First-principles data

Compound	Symmetry	Case	experiment	Method	Remark	Result
cobaltosic oxide (Co<sub>3</sub>O<sub>4</sub>)	Fd-3m	-	-	HSE06	-	computed VBM–CBM gap 3.37 eV
Fr<sub>2</sub>TaOF<sub>5</sub>	I4mm	-	-	r2SCAN+rVV10	-	total magnetic moment per atom 0.00 μB/atom
NaV<sub>2</sub>F<sub>6</sub>	P4<sub>2</sub>/mnm	-	-	r2SCAN	-	average volume per atom 12.2 Å³/atom
MgInPTe	Pmn2<sub>1</sub>	-	-	HSEsol	-	E<sub>f</sub> -0.61 eV/atom
LiNi4ZnGe2	R-3m	-	-	r2SCAN	-	average volume per atom 11.5 Å³/atom
RbPaSe<sub>3</sub>	R-3m	-	-	PBEsol	-	total magnetic moment per atom 0.00 μB/atom
PdNb<sub>2</sub>S<sub>4</sub>	Pbam	-	-	r2SCAN+rVV10	-	average volume per atom 21.6 Å³/atom
Hg<sub>2</sub>TaBr<sub>6</sub>	P-1	-	-	r2SCAN+rVV10	-	total magnetic moment per atom 0.00 μB/atom
LiSr<sub>2</sub>NiO<sub>6</sub>	Fm-3m	-	-	r2SCAN	-	mass per unit volume 4.97 g/cm³; cohesive energy (E<sub>coh</sub>) 4.41 eV/atom; density of states at the Fermi energy 0.85 per eV per atom
Ba<sub>2</sub>CuO<sub>3</sub>	Immm	-	-	PBEsol	the magnetic order is undecided	total magnetic moment per atom 0.01 μB/atom
half-Heusler LiMgP	F-43m	-	band gap = 2.43 eV (optical)	HSE06	-	computed VBM–CBM gap 2.15 eV
TlSbSe<sub>2</sub>	P2<sub>1</sub>/m	-	TlSbSe2 (monoclinic, P21): band gap = 0.82 eV (single crystal)	HSE06	-	computed E<sub>g</sub> (direct) 1.01 eV
W<sub>2</sub>CoNiSi<sub>2</sub>	Ama2	-	-	r2SCAN	-	mass per unit volume 12.45 g/cm³; cohesive energy (E<sub>coh</sub>) 6.16 eV/atom; density of states at the Fermi energy 0.46 per eV per atom
Cs<sub>3</sub>Tl<sub>2</sub>In	I4/mmm	-	-	PBE	-	computed VBM–CBM gap 0.00 eV
La2Au2InBi	Pmc21	-	-	PBE	-	average volume per atom 27.7 Å³/atom
Cs<sub>6</sub>PtSeI<sub>2</sub>	P2<sub>1</sub>/m	-	-	r2SCAN+rVV10	-	average volume per atom 46.8 Å³/atom
half-Heusler ZrIrAs	F-43m	-	-	PBE	-	average volume per atom 19.4 Å³/atom
Eu<sub>2</sub>CuAl<sub>4</sub>Ge<sub>2</sub>	I4/mmm	-	-	r2SCAN	-	mass per unit volume 5.75 g/cm³; signed distance to the hull of all other phases (positive above) 12 meV atom⁻¹; cohesive energy (E<sub>coh</sub>) 3.87 eV/atom; density of states at the Fermi energy 0.34 per eV per atom
Hg<sub>2</sub>Ni<sub>3</sub>F<sub>15</sub>	P1	-	-	r2SCAN+U	the magnetic order is undecided	total magnetic moment per atom 0.05 μB/atom
FrCsTe	P-62m	-	-	HSE06	-	computed VBM–CBM gap 2.13 eV
HeCoF<sub>3</sub>	P4/mbm	-	-	HSE06	-	computed VBM–CBM gap 4.15 eV
Tl<sub>5</sub>Pd<sub>2</sub>F<sub>13</sub>	Cmmm	-	-	r2SCAN	-	mass per unit volume 7.89 g/cm³; signed distance to the hull of all other phases (positive above) 3 meV atom⁻¹; cohesive energy (E<sub>coh</sub>) 3.34 eV/atom
lanthanum oxide bromide (LaOBr)	P4/nmm	-	density = 6.11 g/cm³ (PbFCl type, X-ray density from lattice constants, X-ray diffraction)	PBE	-	mass per unit volume 5.26 g/cm³; signed distance to the hull of all other phases (positive above) -128 meV atom⁻¹; cohesive energy (E<sub>coh</sub>) 5.90 eV/atom
AgMg<sub>2</sub>AlS<sub>4</sub>	Pmn2<sub>1</sub>	-	-	HSEsol	-	E<sub>f</sub> -1.25 eV/atom
ZnPt(CN)6	Fm-3m	-	-	r2SCAN+rVV10	-	modulus of elasticity in shear 13 GPa; tensile modulus 36 GPa
Cs<sub>3</sub>SbS<sub>2</sub>F<sub>4</sub>	P1	start: HSE06	-	GW (G0W0@HSE06)	-	computed VBM–CBM gap 4.25 eV
Li<sub>5</sub>Ni<sub>3</sub>O<sub>8</sub>	Cm	-	-	r2SCANh	-	average volume per atom 7.8 Å³/atom
SrPd<sub>2</sub>Hg	P6<sub>3</sub>/mmc	spin polarisation off	-	r2SCAN	-	modulus of elasticity in shear 24 GPa; tensile modulus 61 GPa
PaOF<sub>3</sub>	Immm	-	-	r2SCAN+rVV10	-	average volume per atom 15.3 Å³/atom
CrSi	P213	-	-	PBE	-	total magnetic moment per atom 0.15 μB/atom
RaOs<sub>2</sub>O<sub>6</sub>	P-1	-	-	r2SCAN	-	average volume per atom 12.9 Å³/atom
dicesium carbonate (Cs<sub>2</sub>CO<sub>3</sub>)	P6<sub>3</sub>/mmc	-	-	HSE06	-	computed VBM–CBM gap 4.89 eV